Calculated properties

Crystal & Space group & System & Theory & Remark & Result & observed \\
\hline
Fe2PdPt3Ni2 & Pmmm & - & rVV10 & doubtful: it includes the strain energy of another functional's geometry & formation energy -0.10 eV per atom & - \\
zinc-blende InP & F-43m & -2.25% uniaxial strain along [110], other dimensions held & PET-OMat-S (machine-learned potential) & without LO-TO splitting & highest Γ-point phonon frequency 294 1/cm & unstrained InP (zinc blende (B3), F-43m): highest zone-centre phonon = 306.9 cm⁻¹ (confocal micro-Raman) \\
rock-salt CaO & Fm-3m & - & DFT (r2SCAN) & - & mean atomic volume 13.9 Å3/atom & volume = 13.92 Å³/atom (298 K, diffraction) \\
TiNiSi4 & P2/c & - & DFT-PBEsol & - & formation energy -0.38 eV per atom & - \\
L10 NiFe & - & - & DFT-PBEsol & - & min. optical phonon freq. at Γ (imag. as negative) 212.8 1/cm & - \\
γ-CuTi-type TiAg & - & +0.75% strain applied along the [100] axis & PET-MAD-S 1.6 (machine-learned potential) & - & min. optical phonon freq. at Γ (imag. as negative) 101.1 1/cm & - \\
As4Se4BrClI2 & - & sheet, +1.5% uniaxial strain along a shortest lattice vector & DFT-PBE & - & harmonic average of the effective mass of holes over crystal directions 1.099 m_0 & - \\
CoZnAsBr & R3m & - & DFT-PBE & - & calculated energy gap 0.00 eV & - \\
Ga6NP5 & C222 & under biaxial strain of +2.4% in the (001) plane, other dimensions fixed & DFT-PBE & - & conduction-band effective mass 0.07 m_0 & - \\
ordered Ge0.75Si0.25 & C2/m & - & DFT-PBE & without LO-TO splitting & highest Γ-point phonon frequency 446 1/cm & - \\
SiC & P-6m2 & - & DFT (LDA) & - & near-Fermi-level density of states (DOS, window half-width ≈ 0.2 eV) 0.290 states/eV per atom; average Fermi velocity 10.66 10⁵ m/s & - \\
YScIn2N4 & I4/mmm & +1.5% shear strain between [001] and [100] & DFT-PBE & - & mean nearest-neighbour (NN) spacing 2.326 Å; smallest first-neighbour distance of scandium 2.268 Å; largest Sc–ligand distance in the first coordination shell 2.364 Å & - \\
Si-I & - & - & CHGNet 0.3.0 (machine-learned potential) & - & mean atomic volume 20.4 Å3/atom & volume = 20.02 Å³/atom (300 K, diffraction) \\
C14 TiMn2 & - & - & LDA (VWN) & - & near-Fermi-level density of states (DOS, window half-width ≈ 0.4 eV) 1.346 states/eV per atom; maximum site-projected spin moment 0.000 μB & - \\
InScZnO4 & R3m & - & LAK & - & conduction-band effective mass 0.29 m_0 & - \\
MnNiO2 & Fd-3m & - & MACE-MPA-0 (machine-learned potential) & not the ground state & mean atomic volume 10.7 Å3/atom & - \\
BaFe2V2O8 & P1 & - & PBE+U & - & calculated E_CBM − E_VBM over the mesh k-points only (may exceed the true E_g, taken as 0 if below 0.1 eV) 2.58 eV & - \\
SnSi2O6 & C2 & - & rVV10 & - & calculated lowest direct bandgap 3.111 eV & - \\
rutile HfO2 & P42/mnm & - & PET-MAD-S 1.6 (machine-learned potential) & - & mean atomic volume 12.5 Å3/atom & HfO2 (P21/c): volume = 11.53 Å³/atom (diffraction) \\
CaPbTi2O6 & Pmm2 & - & DFT-PBE & without LO-TO splitting & highest Γ-point phonon frequency 757 1/cm & - \\
InBP2 & P-4m2 & - & PET-MAD-S 1.6 (machine-learned potential) & - & min. optical phonon freq. at Γ (imag. as negative) 142.2 1/cm & - \\
AuCd & P63/mmc & - & DFT-PBE & - & ab-plane ρ × λ 13.22 10⁻¹⁶ Ω m²; bulk resistivity × MFP, c direction 13.34 10⁻¹⁶ Ω m² & - \\
GaSb2BBi4 & P3m1 & - & DFT-PBE & - & volumetric mass density 6.896 g/cm³; mean nearest-neighbour (NN) spacing 2.731 Å; cell parameter a 4.172 Å; cell parameter along the c axis 18.53 Å; avg. NN distance at the Sb site (4 neighbors) 3.179 Å & - \\
Ta3Nb2VN6 & Pm & under biaxial strain of -3% in the (100) plane, other dimensions fixed & DFT-PBE & - & mean nearest-neighbour (NN) spacing 2.129 Å; smallest first-neighbour distance of niobium 2.134 Å; largest Nb–ligand distance in the first coordination shell 2.286 Å & - \\